formula; space group; case; experiment; theory; result
zincblende gallium nitride; F-43m; +1.2% biaxial strain in the (110) plane; unstrained GaN (P63mc): volume 11.52 Å³/atom (diffraction); DFT-PBEsol; volume 11.6 Å³/atom
Ge2SnSiO8; Pm; -0.5% biaxial strain in the (001) plane; -; PET-OMat-S+D3(BJ) (machine-learned potential); volume 9.8 Å³/atom
wurtzite magnesium oxide; -; +3% biaxial strain in the (11-20) plane; unstrained MgO (Fm-3m): volume 9.31 Å³/atom (296 K, diffraction); MACE-MPA-0 (machine-learned potential); volume 12.6 Å³/atom
In2V2O3S3; C2; +1.6% biaxial strain in the (001) plane, other dimensions held; -; DFT-PBE; net spin moment 0.39 Bohr magnetons per atom